| Crystal | Symmetry | System | Functional | Remark | Result | observed |
|---|---|---|---|---|---|---|
| indium(III) sulfide | R-3c | +1% uniaxial strain along [11-20] | HSE | - | unit-cell edge length a 6.579 Å; cell parameter along the c axis 17.62 Å; volumetric mass density 4.878 g/cm^3; mean NN distance 2.558 Å; shortest In–X distance (X in the first shell) 2.555 Å; d_max from In to its first coordination shell 2.724 Å | unstrained In2S3 (R-3c): a = 6.561, c = 17.57 Å (diffraction); unstrained In2S3 (β, I41/amd): density 4.63 g/cm³ (300 K) |
| TaRuNi4 | F-43m | - | r²SCAN | - | unit-cell edge length a 6.596 Å; volumetric mass density 11.96 g/cm^3; mean NN distance 2.456 Å | - |
| C2H6Zn | P21/c | - | HSE06+D3 | doubtful: two programs disagree under rVV10 | unit-cell edge length a 3.979 Å; cell parameter along the c axis 7.579 Å | a = 7.457 Å (single crystal, 150 K, single-crystal X-ray diffraction, on the paper's own axes) |
| C4H6N4O3Se2 | P-1 | -0.8% biaxial strain in the (100) plane | r2SCAN+D3(BJ) | - | unit-cell edge length a 5.451 Å; unit-cell edge length b 8.789 Å; cell parameter along the c axis 9.381 Å; volumetric mass density 2.509 g/cm^3; mean NN distance 1.259 Å; shortest O–X distance (X in the first shell) 1.234 Å | - |
| xenon | P63/mmc | - | HSE06+D3 | - | unit-cell edge length a 4.671 Å; cell parameter along the c axis 7.622 Å; volumetric mass density 3.028 g/cm^3; mean NN distance 4.668 Å | Xe (P63/mmc): a = 4.34 Å (film, 26 K); Xe (fcc, Fm-3m): density 3.77 g/cm³ |
| strontium zirconium selenide | Pnma | - | r²SCAN | - | unit-cell edge length a 9.034 Å; unit-cell edge length b 3.990 Å; cell parameter along the c axis 14.57 Å; volumetric mass density 5.256 g/cm^3; mean NN distance 2.758 Å | - |
| Ba4Zr3O10 | I4/mmm | - | HSE | - | unit-cell edge length a 4.193 Å; cell parameter along the c axis 30.16 Å; volumetric mass density 6.156 g/cm^3; mean NN distance 2.256 Å | - |
| RbAuS2O8 | P-1 | - | HSE | - | unit-cell edge length a 4.259 Å; unit-cell edge length b 5.162 Å; cell parameter along the c axis 8.928 Å; volumetric mass density 4.216 g/cm^3; mean NN distance 1.637 Å | a = 4.236, b = 4.975, c = 8.89 Å (single crystal, single-crystal diffraction, on the paper's own axes) |
| MgZnO2 | I-42d | - | GGA-PBEsol | - | unit-cell edge length a 4.542 Å; cell parameter along the c axis 9.192 Å; volumetric mass density 4.262 g/cm^3; mean NN distance 1.971 Å; shortest O–X distance (X in the first shell) 1.968 Å; d_max from O to its first coordination shell 1.981 Å | - |
| Sr3PSb | Pmmn | - | HSE | - | unit-cell edge length a 4.727 Å; unit-cell edge length b 7.545 Å; cell parameter along the c axis 9.644 Å; volumetric mass density 4.013 g/cm^3; mean NN distance 3.126 Å | - |
| V3Mo4 | R-3 | - | r²SCAN | - | unit-cell edge length a 11.50 Å; cell parameter along the c axis 5.330 Å; volumetric mass density 8.753 g/cm^3; mean NN distance 2.647 Å | - |
| Zr3MnAl3Si2 | P-62m | - | r²SCAN | - | unit-cell edge length a 6.584 Å; cell parameter along the c axis 3.988 Å; volumetric mass density 5.166 g/cm^3; mean NN distance 2.577 Å | - |
| MnFePd2Ni4 | P4/mmm | +0.5% biaxial strain in the (001) plane | GGA-PBEsol | - | unit-cell edge length a 3.660 Å; cell parameter along the c axis 7.166 Å; volumetric mass density 9.662 g/cm^3; mean NN distance 2.551 Å; shortest Ni–X distance (X in the first shell) 2.540 Å; d_max from Ni to its first coordination shell 2.588 Å | - |
| Ag3Cu2NiIn2 | R3m | at 15 GPa | r²SCAN | - | unit-cell edge length a 4.332 Å; cell parameter along the c axis 21.34 Å; volumetric mass density 10.62 g/cm^3; mean NN distance 2.549 Å; shortest Ag–X distance (X in the first shell) 2.608 Å; d_max from Ag to its first coordination shell 3.126 Å | - |
| CsRb2ReO4 | I-4 | - | GGA-PBEsol | - | unit-cell edge length a 6.487 Å; cell parameter along the c axis 8.205 Å; volumetric mass density 5.329 g/cm^3; mean NN distance 2.212 Å | - |
| Hf3ZrS5Te3 | P3m1 | - | rev-vdW-DF2 | - | unit-cell edge length a 3.726 Å; cell parameter along the c axis 24.88 Å; volumetric mass density 6.492 g/cm^3; mean NN distance 2.633 Å | - |